DFT results

## BaSrRu<sub>2</sub>O<sub>6</sub> in #38, +0.5% equibiaxial strain in (010)
SevenNet-l3i5 (machine-learned potential) results
volume: 13.2 Å³ per atom

## ScBiAlInO6 in R3
GGA-PBE results
volume: 13.7 Å³ per atom

## Fe2Co3Ni3 in P-4m2
vdW-DF-cx results
volume: 10.6 Å³ per atom

## Ti<sub>2</sub>HfMoC<sub>4</sub> in #12, -1.2% strain applied along the [010] axis
GGA-PBEsol results
volume: 10.4 Å³ per atom

## NiAs-type MnSe
GGA-PBE results
volume: 19.1 Å³ per atom
experiment: MnSe (P63mc): volume 24.70 Å³/atom (diffraction)

## Ge<sub>2</sub>ZrSnO<sub>6</sub> in #107, external pressure of 6 GPa
r²SCAN results
volume: 13.1 Å³ per atom

## marcasite-type NiAs<sub>2</sub>, +0.8% equibiaxial strain in (001)
WC results
volume: 16.5 Å³ per atom
experiment: unstrained NiAs2 (Pnnm): volume 16.29 Å³/atom (diffraction)

## Sr<sub>2</sub>OBr<sub>2</sub> in #65
GGA-PBEsol results
volume: 25.9 Å³ per atom

## NbW<sub>2</sub>PdSi<sub>5</sub> in #8
rev-vdW-DF2 results
volume: 14.5 Å³ per atom

## InGa<sub>2</sub>AlAs<sub>4</sub> in #160
MACE-MPA-0 (machine-learned potential) results
volume: 25.0 Å³ per atom

## PdCo5 in P-6m2, +2.4% biaxial strain in the (11-20) plane
GGA-PBE results
volume: 12.1 Å³ per atom

## Ga in Fm-3m
rev-vdW-DF2 results
volume: 19.2 Å³ per atom
experiment: Ga (Cmcm): volume 18.63 Å³/atom (220 K, diffraction)